First-principles data

At the DFT-HSE06 level, La2BeO4 in Pnma shows a theoretical band gap of 4.40 eV.
According to DFT-PBEsol, Ti$_{9}$Nb$_{3}$Sn$_{3}$C$_{8}$As$_{3}$ in #6 has an energy of formation of -0.77 eV per atom.
When PbI2 (CdI2 type, P-3m1) is measured, the shear modulus is 6.59 GPa (298 K, Hill average of single-crystal elastic constants, Brillouin scattering). At the r2SCAN+rVV10 level, lead(II) iodide (PbI$_{2}$) in #58 shows a shear modulus of 6 GPa and a Young's modulus of 18 GPa.
When Bi2Zr2O7 (defect fluorite, Fm-3m) is measured, the band gap is 2.27 eV (powder, UV-Vis-NIR diffuse reflectance). According to DFT-r2SCAN, pyrochlore bismuth zirconate has a theoretical band gap of 3.31 eV.